DFT results

| Compound | Symmetry | System | Theory | Remark | Result | experiment |
|---|---|---|---|---|---|---|
| zinc-blende GaN | F-43m | at 4 GPa | r2SCAN+D3(BJ) | - | volume per atom 11 Å³/atom | GaN (P63mc) at ambient pressure: volume = 11.52 Å³/atom (diffraction) |
| intermetallic CoAg2Al3 | P3m1, #156 | spins alternating (10-10) planes | BLYP | - | magnetic moment per atom 0.0 Bohr magnetons per atom | - |
| ordered Hf0.75Zr0.25O2 | Amm2, #38 | +1% uniaxial strain along [001] | DFT (r2SCAN) | - | strain energy E_s 0.875 meV atom⁻¹; σ_uniaxial (tensile > 0) 2.960 GPa | - |
| titanium cobalt nickel silicide Ti3Co2NiSi3 | Amm2, #38 | -3% uniaxial strain along [100] | DFT (PBEsol) | - | distance from Ti to its farthest first-shell neighbor 3.151 Å; average lateral strain 1.140 % | - |
| intermetallic CaNi2 | Fd-3m, #227 | on the lattice of CaPd2 | PET-OMat-S (machine-learned potential) | - | arithmetic mean of the Voigt and Reuss shear moduli 21.06 GPa; E_VRH 44.20 GPa; elastic stiffness c11 41.33 GPa; elastic stiffness c12 3.86 GPa; elastic stiffness c44 22.77 GPa; ν (Hill average) 0.049 | - |
| HFeSe2 | Pnnm | - | PET-OMat-S (machine-learned potential) | - | E_form -0.1 eV/atom | - |
| Hg3Pb5S4Se4 | R3m, #160 | - | PET-OMat-S (machine-learned potential) | without LO-TO splitting | highest-frequency Γ mode without LO–TO splitting 241 cm⁻¹ | - |
| O2Si | P6222, #180 | +2.4% shear strain between [0001] and [11-20] | DFT (PBEsol) | - | strain energy E_s 0.264 meV atom⁻¹; shearing stress 0.436 GPa | - |
| CCa2Si3 | R32, #155 | +1.2% uniaxial strain along [1-100] | DFT (PBE) | - | volume per atom 18 Å³/atom | - |
| rubidium cadmium antimonide RbCdSb | P4/nmm, #129 | - | DFT (LDA) | - | volume per atom 32 Å³/atom | - |
| strontium zinc germanide SrZn2Ge2 | I4/mmm, #139 | -2% uniaxial strain along [100] | DFT (r2SCAN) | - | theoretical electronic band gap 0.0 eV | unstrained SrZn2Ge2 (I4/mmm): band gap = 0 eV (metallic, no gap) |
| HfSe2SnTe2 | - | two-dimensional (2D) nanosheet, -1.5% biaxial strain in its plane | DFT (r2SCAN) | - | theoretical electronic band gap 0.0 eV | - |
| D0a NbNi3 | - | +0.75% biaxial strain in the (001) plane | DFT (PBEsol) | - | theoretical electronic band gap 0.0 eV | - |
| Ti2GeO6 | C222 | +2.4% uniaxial strain along [100], other dimensions held | DFT (PBEsol) | - | average nearest-neighbor distance 1.779 Å; smallest first-neighbour distance of germanium 1.751 Å; distance from Ge to its farthest first-shell neighbor 1.751 Å | - |
| intermetallic AuCuSnBi | P3m1, #156 | +2% biaxial strain in the (11-20) plane, other dimensions held | SevenNet-l3i5 (machine-learned potential) | without LO-TO splitting | highest-frequency Γ mode without LO–TO splitting 134 cm⁻¹ | - |
| In2Al3N5 | R3m | +2% biaxial strain in the (0001) plane, other dimensions held | DFT (PBEsol) | - | m_e* 0.15 m_e | - |